First-principles data

## Ru2NiAl3 in Cmmm
PBEsol results
ΔH$_f$: -0.70 eV atom⁻¹

## ordered In$_{0.5}$Ga$_{0.5}$P in P3m1, No. 156
AM05 results
remark: doubtful: it includes the strain energy of another functional's geometry
ΔH$_f$: -0.26 eV atom⁻¹

## Li$_3$Ga$_2$ in R-3m, No. 166
r2SCAN+D3(BJ) results
ΔH$_f$: -0.37 eV atom⁻¹

## HfZrP2ICl, sheet
MACE-MPA-0+D3(BJ) (machine-learned potential) results
ΔH$_f$: -0.96 eV atom⁻¹

## Al2GaAs3 in Cmc21
PET-OMAD-S (machine-learned potential) results
ΔH$_f$: -0.38 eV atom⁻¹

## FeB-type TiSi in Pnma
LDA results
remark: doubtful: it includes the strain energy of another functional's geometry
ΔH$_f$: -0.84 eV atom⁻¹
observed: formation enthalpy -143 kJ/mol (mass spectrometry)

## La$_2$PtAlSi$_2$ in Imm2, No. 44
MACE-MPA-0 (machine-learned potential) results
ΔH$_f$: -0.94 eV atom⁻¹

## KBiO3 in R-3c
PBE results
ΔH$_f$: -1.07 eV atom⁻¹

## Zr$_4$Co$_4$BiSb$_3$ in P-43m, No. 215
PBEsol results
ΔH$_f$: -0.74 eV atom⁻¹

## FeAlF5 in Immm
PBEsol results
ΔH$_f$: -2.80 eV atom⁻¹

## EuGa4 in I4/mmm
r²SCAN results
remark: doubtful: it includes the strain energy of another functional's geometry
ΔH$_f$: -0.51 eV atom⁻¹

## CoSBr in Pmmn, No. 59
r²SCAN results
remark: doubtful: it includes the strain energy of another functional's geometry
ΔH$_f$: -0.56 eV atom⁻¹

## BeCdO2 in Pmn21
PBEsol results
ΔH$_f$: -1.78 eV atom⁻¹

## Al$_2$TaNbO$_8$ in P2, No. 3
PBEsol results
ΔH$_f$: -2.96 eV atom⁻¹

## InGaAl₄P₆ in C222, no. 21
PBE+D3 results
remark: doubtful: it includes the strain energy of another functional's geometry
ΔH$_f$: -0.56 eV atom⁻¹

## RuNiGeSi in Pm, No. 6
SevenNet-l3i5 (machine-learned potential) results
ΔH$_f$: -0.45 eV atom⁻¹

## fluorite-type PtAl$_2$ in Fm-3m, No. 225
PBE results
remark: doubtful: it includes the strain energy of another functional's geometry
ΔH$_f$: -0.89 eV atom⁻¹
observed: formation enthalpy -252 kJ/mol (quoted from the de Boer and Pretorius compilations)

## tetragonal Sr$_2$MgWO$_6$
PBEsol results
ΔH$_f$: -2.87 eV atom⁻¹

## AlInTeSe, 2D form
PBEsol results
ΔH$_f$: -0.42 eV atom⁻¹

## In3GaSb4 in Pm
PET-OMat-S (machine-learned potential) results
ΔH$_f$: -0.11 eV atom⁻¹

## Pb3Si2GeCl18 in R32
MACE-MPA-0+D3(BJ) (machine-learned potential) results
ΔH$_f$: -1.20 eV atom⁻¹

## MoCoSi in F-43m
PBE results
ΔH$_f$: -0.19 eV atom⁻¹

## LiOH in P4/nmm, No. 129
LDA results
remark: doubtful: it includes the strain energy of another functional's geometry
ΔH$_f$: -1.77 eV atom⁻¹
observed: formation enthalpy -484.9 kJ/mol (tetragonal, 298 K)

## Ta$_3$NbAsP$_3$ in Cm, No. 8
r²SCAN results
ΔH$_f$: -0.94 eV atom⁻¹